{"compound": "HfZr3Sb2", "space_group": "#1", "method": "r²SCAN", "mass density [g cm⁻³]": 8.560, "nearest-neighbor distance averaged over all atoms [angstrom]": 2.923, "a-axis length [angstrom]": 5.847, "lattice parameter b [angstrom]": 5.847, "cell length c [angstrom]": 8.418, "mean Zr–neighbor distance (5 nearest neighbors) [angstrom]": 2.955}
{"compound": "Ba4PBiO", "space_group": "#107", "method": "PET-OMAD-S (machine-learned potential)", "G_H [GPa]": 13.88, "modulus of elasticity (Hill average) [GPa]": 36.68, "C11 [GPa]": 47.22, "C12 [GPa]": 34.76, "C13 [GPa]": 20.06, "C33 [GPa]": 64.20}
{"compound": "MoN2F4", "space_group": "#2", "system": "+1.6% uniaxial strain along [100], other dimensions held", "method": "rMS-RPBEl", "magnetization M [μ_B/atom]": 0.29}
{"compound": "nitrogen (N)", "space_group": "#15", "system": "at 6 GPa", "method": "HSE06+D3(BJ)", "volume [Å³/atom]": 13.6}
{"compound": "Al5PAsSb3", "space_group": "#160", "method": "v2-sregTM", "electron band mass [m_e]": 0.16}
{"compound": "YRh3Ga2", "space_group": "#191", "method": "GGA-PBEsol", "G_H [GPa]": 85.85, "modulus of elasticity (Hill average) [GPa]": 219.6, "C11 [GPa]": 263.1, "C12 [GPa]": 90.88, "C13 [GPa]": 119.3, "C33 [GPa]": 321.4}
{"compound": "Ag2MgHgF6", "space_group": "#146", "system": "on the lattice of Na2MgHgF6", "method": "r²SCAN", "calculated band-gap energy [eV]": 1.57}
{"compound": "SrPt2GaAl", "space_group": "#119", "method": "HSE", "electronic DOS in a window of about ±0.2 eV centered on the Fermi energy [states/eV per atom]": 0.398}
{"compound": "YTl2BiS4", "space_group": "#10", "method": "HSE", "calculated band-gap energy [eV]": 1.39}
{"compound": "rock-salt cadmium selenide", "system": "-2.4% biaxial strain in the (110) plane", "method": "PET-MAD-S 1.6 (machine-learned potential)", "volume [Å³/atom]": 22.3, "measured": "unstrained CdSe (P63mc): volume = 28.05 Å³/atom (diffraction)"}
{"compound": "BaYAg4", "space_group": "#12", "method": "PET-OMat-S (machine-learned potential)", "volume [Å³/atom]": 26.4}
{"compound": "Mg2LuAs2", "space_group": "P-3m1", "method": "DFT-LDA", "electronic DOS in a window of about ±0.2 eV centered on the Fermi energy [states/eV per atom]": 0.324}
{"compound": "MgZnO2", "space_group": "#166", "method": "GGA-PBEsol", "volume [Å³/atom]": 9.5}
{"compound": "YCuAl", "space_group": "C2/m", "method": "GGA-PBEsol", "remark": "without LO-TO splitting", "highest phonon wavenumber at q = 0 (without LO–TO splitting) [cm⁻¹]": 312}
{"compound": "Ta4Zr2C3", "space_group": "P3m1", "method": "r²SCAN", "volume [Å³/atom]": 14.8}
{"compound": "RhIn6", "space_group": "#123", "method": "BEEF-vdW", "electronic DOS in a window of about ±0.2 eV centered on the Fermi energy [states/eV per atom]": 0.531}
{"compound": "Cs2SiS3", "space_group": "C2/m", "system": "-1.5% uniaxial strain along [010]", "method": "r²SCAN", "E(ε) − E(0) [meV atom⁻¹]": 0.810, "longitudinal stress in uniaxial tension (+) or compression (−) [GPa]": -0.525}
{"compound": "Ag2GaAlS4", "space_group": "I-4", "method": "PET-OMAD-S (machine-learned potential)", "G_H [GPa]": 19.41, "modulus of elasticity (Hill average) [GPa]": 53.30, "C11 [GPa]": 89.55, "C12 [GPa]": 65.05, "C13 [GPa]": 59.94, "C33 [GPa]": 82.50}
{"compound": "Ga4As3Bi", "space_group": "P-43m", "method": "HSE", "calculated smallest direct gap [eV]": 0.284}
{"compound": "Be2SSe", "space_group": "#115", "system": "-0.8% uniaxial strain along [110]", "method": "PBEsol on HSE06 bands + spin-orbit coupling", "one-third of the trace of the electron mobility tensor at 300 K [cm2/V·s]": 648.4, "electron mobility μ_e in the loading direction at T = 300 K [cm2/V·s]": 518.0, "mean electron mobility transverse to the applied stress at 300 K [cm2/V·s]": 713.6, "isotropically averaged hole mobility (T = 300 K) [cm2/V·s]": 268.5, "hole mobility along the stress direction at 300 K [cm2/V·s]": 294.7, "average hole mobility perpendicular to the stress at 300 K [cm2/V·s]": 255.5}
{"compound": "MgY2Cu", "space_group": "P4mm", "system": "on the lattice of MgY2Ag", "method": "HSE", "remark": "doubtful: the cells may be in different spin or electronic states, so their differences needn't come from the stated change", "electronic DOS in a window of about ±0.2 eV centered on the Fermi energy [states/eV per atom]": 0.475}
{"compound": "mercuric oxide (HgO)", "space_group": "#186", "method": "r²SCAN", "remark": "doubtful", "volume [Å³/atom]": 17.1, "measured": "HgO (Imm2): volume = 16.13 Å³/atom (diffraction)"}
{"compound": "Sr3SSe2", "space_group": "#164", "method": "GLLB-SC", "harmonic average of the effective mass of holes over crystal directions [m_e]": 0.594}
{"compound": "cesium lead bromide (CsPbBr3)", "space_group": "#63", "system": "+3.6% biaxial strain in the (010) plane", "method": "GGA-PBEsol", "static ε_r": 27.7, "measured": "unstrained CsPbBr3 (Pnma): static permittivity = 20.5 (MHz dielectric measurement)"}
{"compound": "ZrTi2Se6", "space_group": "#148", "system": "+3% biaxial strain in the (0001) plane", "method": "GFN1-xTB (tight binding)", "remark": "doubtful: it relaxed to a cell whose proportions differ from the given one's by over 8%", "volume [Å³/atom]": 21.4}
{"compound": "FeMn3B2", "space_group": "#42", "system": "+1% biaxial strain in the (001) plane", "method": "r²SCAN", "remark": "without LO-TO splitting", "highest phonon wavenumber at q = 0 (without LO–TO splitting) [cm⁻¹]": 630}
{"compound": "Pb2InO3F", "space_group": "#129", "method": "optB86b-vdW", "remark": "doubtful: it includes the strain energy of another functional's geometry", "ΔE_f [eV atom⁻¹]": -1.62}
{"compound": "Ti2PdNi3Al2", "space_group": "#115", "system": "+1.5% shear strain between [001] and [100]", "method": "GGA-PBEsol", "electronic DOS in a window of about ±0.2 eV centered on the Fermi energy [states/eV per atom]": 0.819, "E(ε) − E(0) [meV atom⁻¹]": 0.578, "tangential stress [GPa]": 1.132}
{"compound": "Hg6Se4TeS", "space_group": "Cm", "method": "GGA-PBEsol", "volume [Å³/atom]": 29.2}
{"compound": "Ti3TaAl2C2", "space_group": "#156", "method": "OFR2", "ΔE_f [eV atom⁻¹]": -0.77}
{"compound": "PtAg2Cu", "space_group": "#65", "method": "GGA-PBEsol", "Poisson's ratio (Voigt–Reuss–Hill average)": 0.363, "aggregate compressional wave velocity V_P [km/s]": 4.207, "transverse acoustic velocity v_T in polycrystalline form [km/s]": 1.949, "θ_D from elastic constants [K]": 265.1}
{"compound": "SrMgZn2", "space_group": "#38", "method": "HSE", "compression modulus [GPa]": 29}